{"compound": "Ge2Hf2Ta", "space_group": "P4/mbm", "method": "TPSS", "cell volume per atom [Å^3/atom]": 17.8}
{"compound": "Mg2Se5TeZn4", "space_group": "Cm", "method": "GW (G₀W₀@r2SCAN)", "calculated direct band gap [eV]": 2.449}
{"compound": "BaHO2V", "space_group": "P4/mmm", "method": "WC", "net magnetic moment μ [μ_B/atom]": 0.37}
{"compound": "SrCoGaO6", "space_group": "P-31m", "method": "PET-OMat-S (machine-learned potential)", "Hill shear modulus [GPa]": 18.83, "Hill Young's modulus EH [GPa]": 52.61, "highest zone-center phonon frequency of the computed cell [cm⁻¹]": 608.2, "ΔE vs. P312 order [meV per atom]": 15.22, "isotropic Poisson ratio (VRH)": 0.397, "longitudinal acoustic velocity (polycrystalline average) [km/s]": 5.062}
{"compound": "Al6NP4As", "space_group": "P3m1", "method": "GFN1-xTB (tight binding)", "c44 [GPa]": 26.79, "isotropic Poisson ratio (VRH)": 0.303, "empirically estimated Vickers hardness [GPa]": 4.892, "longitudinal acoustic velocity (polycrystalline average) [km/s]": 6.658, "aggregate shear-wave velocity VS [km/s]": 3.538, "elastic Debye temperature θD [K]": 433.4}
{"compound": "Co4Hf5W", "space_group": "P4/mmm", "method": "MS-PBEl", "calculated energy band gap [eV]": 0.00}
{"compound": "AgCaSn2", "space_group": "P4/nmm", "system": "fixed CaAgBi2 cell", "method": "hybrid DFT (HSE06)", "near-Fermi-level density of states (DOS, window half-width ≈ 0.2 eV) [states/eV per atom]": 0.513}
{"compound": "chalcopyrite As2MgSi", "system": "shear strain of +2.25% between the [100] and [001] directions", "method": "DFT (r2SCAN)", "calculated energy band gap [eV]": 1.49, "experimental value": "unstrained As2MgSi (I-42d): band gap 1.83 eV"}